DFT results

Q: What does PBE give for the (11-20) face of delafossite CoO2Pd (8.6-Å-thick slab)?
A: The average nearest-neighbour interatomic distance is 1.908 angstrom, the extent of the slab's atomic coordinates along the surface normal is 7.128 angstrom and the smallest interatomic separation is 1.845 angstrom.

Task: estimate the PET-OMat-S+D3(BJ) (machine-learned potential) result for a neutral N vacancy (site 2 of 4) in Ge3N4 [P31c] (28-atom cell, N-rich).
Answer: formation energy 2.62 eV

Q: What does optB88-vdW give for a 2D sheet of P-copper tungsten sulfide (3-layer stack)?
A: The ionization potential is 5.96 eV.

Task: estimate the PBE result for the (11-20) surface of HgZnSSe [R3m] (4.1 Å film).
Answer: ionization potential 5.73 eV

Task: estimate the MACE-MPA-0 (machine-learned potential) result for CaMg2Ni3H9 [P-3m1].
Answer: shear modulus (VRH average) 41.89 GPa, Young's modulus (Voigt–Reuss–Hill average) 109.4 GPa, highest phonon frequency at q = 0 for the cell used in the calculation 1548 cm-1, enthalpy of mixing ΔH_mix from the R-3m end members CaNiH3 and MgNiH3 3.849 meV atom⁻¹, Hill-averaged Poisson ratio 0.306 and isotropic aggregate VP 6.263 km/s

Q: What does PBE give for the (110) face of CHf5N4 [I4/m] (15.3-Å-thick slab)?
A: The WF is 2.67 eV.

Task: estimate the PBEsol result for Hf3N5Ti2 [R-3m].
Answer: DOS within ~0.4 eV of EF 0.342 states/eV per atom

Q: What does PET-MAD-S 1.6 (machine-learned potential) give for a neutral vacant Se site in hafnium silicon selenide (HfSiSe) [P4/nmm] (biaxially strained by -1% in the (001) plane, supercell of 24 atoms, pure-element chemical potentials)?
A: The formation energy is 3.98 eV.

Q: What does rev-vdW-DF2 give for ClHOPb [C2/m]?
A: The volume per atom is 17.6 Å³/atom.
Measurements on it find a volume of 17.49 Å³/atom (diffraction).

Task: estimate the HSE06 result for the (110) face of zinc-blende aluminium phosphide [F-43m] (7.7-Å-thick slab).
Answer: ionization potential 6.33 eV

Q: What does GLLB-SC give for a (10-10)-oriented film of zinc telluride (ZnTe) (~11 Å thick, outermost Te replaced by Se)?
A: The computed energy gap is 2.59 eV.

Q: What does rigid-ion Morse (force field) give for GeO6Ti2 [C2] (remark: doubtful)?
A: The volume per atom is 18.5 Å³/atom.

Q: What does vdW-DF-C09 give for a sheet of Sn3GeS4Se4 [P3m1] (1 layer)?
A: The electron band mass is 0.37 m0.

Task: estimate the MACE-MPA-0 (machine-learned potential) result for neutral antisite Ti on the Zr sublattice in N2TiZr [R-3m] (vs. pure elements, 32 atoms/cell).
Answer: formation energy 0.07 eV

Task: estimate the PW91 result for the (100) surface of HfO2 [Pca21] (10.4 Å film).
Answer: electron affinity χ 3.02 eV
When HfO2 (phase not stated) is measured, the electron affinity is 2.5 eV.

Q: What does PBEsol give for the (101) surface of LiMgN [P42/mmc] (8.6 Å film)?
A: The electron affinity χ is 2.09 eV.

Task: estimate the r2SCAN+D3(BJ) result for a sheet of MoSSe [Cm] (2 layers) (remark: doubtful).
Answer: ionization potential 5.43 eV

Task: estimate the HSE06@PBE result for AlInSb2 [P3m1].
Answer: computed widest gap in the density of states around EF 1.022 eV and computed occupied-unoccupied gap 1.022 eV

Task: estimate the PBE result for a (11-20) film of YAlO3 (about 11 Å thick (on the ordered crystal's own axes), with S for the outermost O).
Answer: electron affinity χ 4.16 eV

Task: estimate the PBE result for P2-sodium cobalt oxide.
Answer: lattice parameter along the a axis 2.928 angstrom, unit-cell edge length c 10.49 angstrom, D_calc 4.858 g/cm^3, average nearest-neighbour interatomic distance 2.055 angstrom and smallest interatomic separation 1.955 angstrom

Q: What does PBEsol give for the (11-20) face of AlN3ScY [P3m1] (4.7-Å-thick slab)?
A: The electron affinity χ is 2.86 eV.

Task: estimate the PBE result for Ga incorporated on the Ir sublattice in Al4CuIr [I422] (substitution level 1/4).
Answer: DOS within ~0.4 eV of EF 0.397 states/eV per atom

Q: What does r²SCAN give for the (100) face of AgCu2Ni [I-4m2] (5.5-Å-thick slab)?
A: The WF is 4.63 eV.

Q: What does PBE give for a 2D sheet of zirconium(II) chloride (ZrCl2)?
A: The electron affinity χ is 3.04 eV.